First-principles data

According to DFT (LDA), zirconium diselenide (P63mc) has a lowest optical phonon at the zone centre (negative if imaginary) of 17.78 cm⁻¹.
At the PET-OMAD-S+D3(BJ) (machine-learned potential) level, AlGaSeS (P3m1) ((0001)-plane biaxial strain: -2%) shows a volume of 21 Å³ per atom.
At the PBEsol+DMFT level, chromium tetraboride (Immm) ((001)-plane biaxial strain: +0.8%) shows a largest lasting moment of a d shell in the paramagnet of 0.061 μB, a largest instantaneous moment of a d shell of 1.786 μB and a mass enhancement of the quasiparticles of 1.111.
At the MACE-MPA-0 (machine-learned potential) level, Cr4N (Cmmm) shows a volume of 10 Å³ per atom.
At the r2SCAN+rVV10 level, Bi2Sn3Se6 (P-31m) shows a volume of 29 Å³ per atom.
At the DFT (PBEsol) level, tetragonal lead tungstate shows a volume of 15 Å³ per atom. Measurements on PbWO4 (I41/a) find a volume of 14.81 Å³/atom (290 K, diffraction).
According to revTPSS, VZrBr6 (P-31m) has a largest spin moment on one atom of 2.355 μB.
According to DFT (r2SCAN), AlMgLiO3 (Imm2) has a mean lattice thermal conductivity at 300 K of 24.32 W/(m K) and a mean lattice thermal conductivity at 300 K with a single isotope of each element of 24.85 W/(m K).
According to MS-B86bl, Zn2Ir4TaHf (P4/mmm) has a density of states within about 0.2 eV of the Fermi level of 0.285 states/eV per atom.
According to LAK, InSbSe2 (R-3m) has an energy of formation of -0.3 eV per atom.
According to r2SCAN+rVV10, titanium nitride bromide (R-3m) (-2% [11-20] uniaxial strain) has an energy relative to the unstrained cell of 2.998 meV/atom and a uniaxial stress, positive in tension of -3.013 GPa.
At the vdW-DF-cx level, Lu3HfPd4 (Cm) (+1.6% uniaxial strain along [001], other dimensions held) shows a calculated band gap of 0.0 eV.
At the DFT (r2SCAN) level, CdZnAs2O7 (Cc) shows an energy of formation of -1.4 eV per atom.
At the hybrid DFT (HSE06) level, NiSr2BaO4 (C2/c) (at a pressure of 2.5 GPa) shows a lattice constant a of 11.41 Å, a lattice constant b of 7.587 Å, a lattice constant c of 6.690 Å, a density of 5.634 g/cm³, a mean distance to the nearest neighbour of 2.198 Å and a shortest distance from Sr to its first shell of neighbours of 2.562 Å.
At the DFT (PBEsol) level, CdCaSrAsSb (Cmc21) shows an energy of formation of -0.9 eV per atom.
At the HSE06+D3 level, Li2H6PtO6 (P-3) ((0001)-plane biaxial strain: -1.5%) shows a calculated smallest direct gap of 4.639 eV, an energy relative to the unstrained cell of 1.771 meV/atom and a mean in-plane stress, positive in tension of -2.068 GPa.
At the AK13 level, AlBN2 (Cm) shows a calculated band gap of 4.0 eV.
According to DFT (PBEsol), TiSn3O8 (Immm) (remark: doubtful: two programs disagree under PBEsol) has a static permittivity of 22.
According to rVV10, ordered ZrBr2.5Cl0.5 (Amm2) has a volume of 30 Å³ per atom.
At the SCAN+rVV10 level, Al2B3P4Sb (R3m) shows an energy of formation of -0.2 eV per atom.
According to DFT (r2SCAN), Sb2Te5 (Fdd2) (remark: doubtful) has a hole mass (harmonic mean over directions) of 0.538 m_e.
According to DFT (r2SCAN), Heusler GaFe2Ti (remark: doubtful) has a density of states within about 0.2 eV of the Fermi level of 1.138 states/eV per atom, a mean Fermi velocity of 2.085 10⁵ m/s, a spin polarisation near the Fermi level of -59.24 % and a largest spin moment on one atom of 2.563 μB.
According to DFT (r2SCAN), Pt3Ni4Co2 (C2/m) has a net moment of 0.9 μB per atom.
At the PET-OMat-S (machine-learned potential) level, ZnFe2Y (R3m) (remark: without LO-TO splitting) shows a top optical phonon of 264 cm⁻¹.
At the hybrid DFT (HSE06) level, SrMgBiH (P4/nmm) (remark: without LO-TO splitting) shows a top optical phonon of 780 cm⁻¹.
According to rev-vdW-DF2, VLi3Te4 (P-43m) has a calculated smallest direct gap of 1.049 eV.
According to TM, HgSnS2 (C2) has an energy of formation of -0.3 eV per atom.
According to DFT (r2SCAN), Al4NP2As (Pmm2) (-1% [001] uniaxial strain) has a lowest optical phonon at the zone centre (negative if imaginary) of 103.2 cm⁻¹.
According to DFT (PBEsol), ZnPt3CaSr (R3m) (-0.75% [1-100] uniaxial strain) has a volume of 19 Å³ per atom.
According to DFT (r2SCAN), AlB4N4P (R3m) has a volume of 8 Å³ per atom.
At the r2SCAN+D3(BJ)-ATM+SOC level, Au2Ti3Ta (Amm2) shows a density of states within about 0.2 eV of the Fermi level of 0.913 states/eV per atom.
At the DFT (r2SCAN) level, LiAgHgSiSe3Te (P1) shows a mean electron mass of 0.16 electron masses.